Within revM11, AuAgK2Rb2Sb2 (space group Pm) is found to have a computed band gap of 5.34 eV.
Pt2NbIn (space group P4/mmm) was studied in DFT-r2SCAN, where its volume equals 16.9 Å³ per atom.
Within PET-OMat-S (machine-learned potential), Zr3AgC2 (space group P63/mmc) is found to have a lowest optical phonon at the zone centre (negative if imaginary) of 33.25 cm⁻¹.
Within LDA (VWN), BiGd2O2 (space group I4/mmm) is found to have a density of states within about 0.2 eV of the Fermi level of 0.146 states/eV per atom, a spin polarisation near the Fermi level of -13.22 % and a largest spin moment on one atom of 6.864 μB.
Within v2-sregTM, Ni2Ru3Y (space group P6/mmm) (keeping the YFe3Ni2 lattice) is found to have a computed band gap of 0.00 eV.
PtNi3Pd8 (space group P1) (uniaxial strain ∥ [100]: -0.8%) was studied in DFT-HSE06, where its computed band gap equals 0.00 eV.
Within r²SCAN+rVV10, Pb3As2O8 (space group C2/m) is found to have a formation energy of -1.52 eV per atom. In the lab, Pb3As2O8 (P21/c) shows a formation enthalpy of -1780.2 kJ/mol, or -1.4193 eV/atom (298 K).
Within DFT-r2SCAN, TiCo2Al (space group P4/mmm) (remark: doubtful) is found to have a net magnetic moment of 0.25 μB per atom. In the lab, TiCo2Al (Fm-3m) shows a saturation moment per atom of 0.1875 μB (5 K, SQUID magnetometry).
Within MS1, Sn3Ni2 (space group P-3m1) (remark: doubtful: it includes the strain energy of another functional's geometry) is found to have a formation energy of -0.10 eV per atom.
Within evGW0@r²SCAN, dolomite MgCaC2O6 (space group R-3) (uniaxial strain ∥ [11-20]: +0.8%) is found to have a computed band gap of 9.18 eV.
YLa2O2 (space group I4/mmm) (uniaxial strain ∥ [100]: +2.4%) was studied in DFT-r2SCAN, where its volume equals 29.8 Å³ per atom.
Within DFT-r2SCAN, CuCoY4S2 (space group Amm2) (-1.5% (001) biaxial strain) is found to have a density of states within about 0.2 eV of the Fermi level of 0.635 states/eV per atom, an energy relative to the unstrained cell of 6.317 meV/atom and a mean in-plane stress, positive in tension of -3.094 GPa.
SnHgAs (space group C2) was studied in DFT-PBEsol, where its volume equals 26.1 Å³ per atom.
Within Stillinger-Weber (force field), Cd3S2Se (space group P63mc) is found to have a volume of 25.8 Å³ per atom.
Pd2Ge3 (space group P63/mmc) was studied in DFT-PBEsol, where its volume equals 17.3 Å³ per atom.
Within DFT-r2SCAN, Pb3Cd4S6Se (space group R3m) is found to have a hole mass (harmonic mean over directions) of 1.438 m_e.
MnZnBaO4 (space group Fmm2) was studied in DFT-PBEsol (remark: doubtful: it relaxed to a cell whose proportions differ from the given one's by over 8%), where its volume equals 13.2 Å³ per atom.
Within DFT-r2SCAN, Hg3Zn3Se4Te2 (space group P3m1) is found to have a lattice constant a of 4.281 Å, a lattice constant c of 21.15 Å, a density of 6.772 g/cm³, a mean distance to the nearest neighbour of 2.568 Å, a shortest distance from Te to its first shell of neighbours of 2.631 Å and a longest distance from Te to its first shell of neighbours of 2.783 Å.
Within DFT-HSE06, Bi2AlIn (space group Cm) (remark: doubtful: it includes the strain energy of another functional's geometry) is found to have an energy relative to the I-42d order of 10.96 meV/atom.
RhPbF6 (space group R-3) was studied in DFT-r2SCAN, where its net magnetic moment equals 0.12 μB per atom.
NbPt3S4Se4 (space group P-6m2) was studied in r²SCAN+D3(BJ), where its density of states within about 0.4 eV of the Fermi level equals 0.576 states/eV per atom.
Within DFT-PBEsol, tantalum(IV) oxide (space group Fm-3m) is found to have a computed band gap of 0.00 eV. When TaO2 (P42/mnm) is measured, the band gap is 0.3 eV (film, spectroscopic ellipsometry).
C16H4Br4N4 (space group P-1) was studied in HSE06+D3, where its volume equals 14.2 Å³ per atom.
Within DFT (LDA), PtAu2Ag4 (space group Cmmm) is found to have a density of states within about 0.2 eV of the Fermi level of 0.301 states/eV per atom.
TaSn2Sc3Ca3O14 (space group P321) (at p = 6 GPa) was studied in SevenNet-l3i5 (machine-learned potential), where its volume equals 13.6 Å³ per atom.
Within DFT-r2SCAN, Ti2WNbO8 (space group C222) is found to have a density of states within about 0.4 eV of the Fermi level of 0.442 states/eV per atom.
Na2TlNbO4 (space group I-42m) (+2% biaxial strain in the (110) plane, other dimensions held) was studied in DFT-HSE06, where its computed smallest direct gap equals 4.719 eV and its hole mass (harmonic mean over directions) equals 2.456 m_e.
Within LAK, thallium(I) astatide (space group Fm-3m) is found to have a mean electron effective mass of 0.27 electron masses.
Zn4S2SeTe (space group P3m1) (-1% uniaxial strain along [0001]) was studied in DFT-PBEsol, where its computed band gap equals 0.33 eV.
Within DFT-PBEsol, Y2Pd2O5 (space group P42/m) is found to have a bulk modulus of 159 GPa.
Within DFT-r2SCAN, silver tetracyanoborate (space group P-43m) (uniaxial strain ∥ [001]: +0.8%) is found to have a volume of 18.9 Å³ per atom.
Within optB86b-vdW, IrRuLaAsP (space group C222) is found to have a volume of 18.6 Å³ per atom.